{"compound": "Ga3InN4", "space_group": "P-4m2, no. 115", "system": "+2.4% biaxial strain in the (001) plane, other dimensions held", "experiment": "Ga3InN4 (alloy, P63mc): band gap = 2.55 eV (film, 105 nm, 295 K, optical transmission)", "method": "HSE06@PBE", "calculated smallest valence-to-conduction band gap at the same k-point [eV]": 1.763}
{"compound": "Bi2Zn3S2Cl8", "space_group": "C2/m, no. 12", "system": "-1.5% biaxial strain in the (001) plane", "method": "HSE06@PBE", "remark": "doubtful: the step to a band edge, which was taken from another method's bands, may not hold here", "calculated smallest valence-to-conduction band gap at the same k-point [eV]": 3.990}
{"compound": "HfZr3O8", "space_group": "Amm2, no. 38", "system": "-2% uniaxial strain along [100]", "method": "PBE", "calculated smallest valence-to-conduction band gap at the same k-point [eV]": 4.165}
{"compound": "Zr3N4", "space_group": "Fd-3m, no. 227", "experiment": "Zr3N4 (cubic Th3P4 type, I-43d): band gap = 1.6 eV (direct; spectroscopy combined with theory, soft X-ray spectroscopy)", "method": "HSE06@PBE", "calculated smallest valence-to-conduction band gap at the same k-point [eV]": 1.983}
{"compound": "cubic CaZrO3", "space_group": "Pm-3m", "method": "HSE06", "calculated smallest valence-to-conduction band gap at the same k-point [eV]": 5.345}
{"compound": "tetragonal NaNbO3", "space_group": "P4/mbm", "experiment": "NaNbO3 (Pbcm): smallest direct gap = 4.45 eV (295 K, spectroscopic ellipsometry)", "method": "HSE06@PBE", "calculated smallest valence-to-conduction band gap at the same k-point [eV]": 3.948}
{"compound": "TlGaSeTe", "space_group": "Fmmm", "method": "HSE06@PBE", "calculated smallest valence-to-conduction band gap at the same k-point [eV]": 0.852}
{"compound": "Ga2InN3", "space_group": "P6_3mc, no. 186", "method": "HSE06+D3(BJ)", "calculated smallest valence-to-conduction band gap at the same k-point [eV]": 1.735}
{"compound": "Hf3Si3N8", "space_group": "P-6, no. 174", "method": "HSEsol", "calculated smallest valence-to-conduction band gap at the same k-point [eV]": 3.392}
{"compound": "wurtzite GaAs", "space_group": "P6_3mc, no. 186", "system": "-3% biaxial strain in the (0001) plane", "experiment": "unstrained GaAs (cubic, F-43m): band gap = 1.35 eV", "method": "HSE06", "calculated smallest valence-to-conduction band gap at the same k-point [eV]": 1.176}
{"compound": "LiH2OBr", "space_group": "Cmcm, no. 63", "method": "HSE06@PBE", "calculated smallest valence-to-conduction band gap at the same k-point [eV]": 5.837}
{"compound": "Ga4YBN6", "space_group": "P3m1, no. 156", "method": "PBE", "calculated smallest valence-to-conduction band gap at the same k-point [eV]": 1.852}
{"compound": "Zn3Ca2O5", "space_group": "R3m, no. 160", "method": "PBEsol", "calculated smallest valence-to-conduction band gap at the same k-point [eV]": 1.247}
{"compound": "Nb2Zr2Pb2SrO12", "space_group": "R-3m, no. 166", "method": "LAK", "calculated smallest valence-to-conduction band gap at the same k-point [eV]": 2.838}
{"compound": "vacancy-ordered double perovskite Cs2TeCl6", "space_group": "Fm-3m, no. 225", "system": "-2% biaxial strain in the (001) plane", "method": "HSE06@PBE", "calculated smallest valence-to-conduction band gap at the same k-point [eV]": 3.628}
{"compound": "K4Li2AsP", "space_group": "Amm2", "system": "-1.5% biaxial strain in the (001) plane", "method": "PBE+D4", "calculated smallest valence-to-conduction band gap at the same k-point [eV]": 1.047}
{"compound": "CdTeMoO6", "space_group": "P-42_1m, no. 113", "system": "+1.2% biaxial strain in the (001) plane", "experiment": "unstrained CdTeMoO6 (tetragonal, P-421m): band gap = 3.59 eV", "method": "HSE06@PBE", "calculated smallest valence-to-conduction band gap at the same k-point [eV]": 4.671}
{"compound": "SnSiC2", "space_group": "P6_3mc, no. 186", "system": "-0.8% biaxial strain in the (0001) plane", "method": "PBEsol", "calculated smallest valence-to-conduction band gap at the same k-point [eV]": 2.196}
{"compound": "SrZnSe2", "space_group": "P3m1", "system": "at 0.5 GPa", "method": "HSE06@PBE", "calculated smallest valence-to-conduction band gap at the same k-point [eV]": 1.896}
{"compound": "Ga3InSe3S", "space_group": "P3m1, no. 156", "system": "+2.25% biaxial strain in the (0001) plane", "method": "PBE0@PBE", "calculated smallest valence-to-conduction band gap at the same k-point [eV]": 1.412}
{"compound": "AlInP2", "space_group": "P-4m2, no. 115", "system": "+1% uniaxial strain along [001]", "experiment": "Al0.5In0.5P (alloy, F-43m): smallest direct gap = 2.69 eV (film, 5 K)", "method": "GW (G0W0@PBEsol)", "calculated smallest valence-to-conduction band gap at the same k-point [eV]": 2.424}
{"compound": "TiPtS4", "space_group": "P2/m", "method": "GW (G0W0@PBE)", "calculated smallest valence-to-conduction band gap at the same k-point [eV]": 1.038}
{"compound": "AlGaN2", "space_group": "R-3m, no. 166", "method": "GW (G0W0@PBE)", "calculated smallest valence-to-conduction band gap at the same k-point [eV]": 4.191}
{"compound": "B1 AlN", "system": "+1.6% biaxial strain in the (111) plane, other dimensions held", "experiment": "AlN (F-43m): smallest direct gap = 5.93 eV (film, spectroscopic ellipsometry)", "method": "GW (G0W0@PBE)", "calculated smallest valence-to-conduction band gap at the same k-point [eV]": 6.633}
{"compound": "MoWS4", "system": "freestanding sheet, +1% biaxial strain in its plane", "method": "HSE06", "calculated smallest valence-to-conduction band gap at the same k-point [eV]": 2.248}
{"compound": "HgMgSe2", "space_group": "P3m1", "system": "at 1 GPa", "method": "PBE+SOC", "calculated smallest valence-to-conduction band gap at the same k-point [eV]": 0.221}
{"compound": "SnO2", "space_group": "P3_221, no. 154", "experiment": "SnO2 (rutile, P42/mnm): band gap = 3.7 eV (0 K)", "method": "HSE06@PBE", "calculated smallest valence-to-conduction band gap at the same k-point [eV]": 3.401}
{"compound": "C", "space_group": "R-3", "experiment": "C (diamond): smallest direct gap = 7.3 eV (E0' transition)", "method": "PBEsol+D3(BJ)", "calculated smallest valence-to-conduction band gap at the same k-point [eV]": 4.817}
{"compound": "AlInSb2", "space_group": "P-4m2, no. 115", "system": "at 4 GPa", "method": "LDA", "calculated smallest valence-to-conduction band gap at the same k-point [eV]": 1.055}
{"compound": "cuprite (Cu2O)", "system": "+4.5% biaxial strain in the (001) plane, other dimensions held", "experiment": "unstrained Cu2O (Pn-3m): band gap = 2.17 eV (300 K, direct)", "method": "GW (G0W0@LDA)", "calculated smallest valence-to-conduction band gap at the same k-point [eV]": 1.103}
{"compound": "alpha-quartz SiO2", "space_group": "P3_221, no. 154", "experiment": "SiO2 (P42/mnm): optical gap = 8.75 eV (single crystal, 290 K, optical absorption threshold)", "method": "PBE0", "calculated smallest valence-to-conduction band gap at the same k-point [eV]": 8.630}
{"compound": "InScN2", "space_group": "R-3m, no. 166", "method": "LAK", "calculated smallest valence-to-conduction band gap at the same k-point [eV]": 3.142}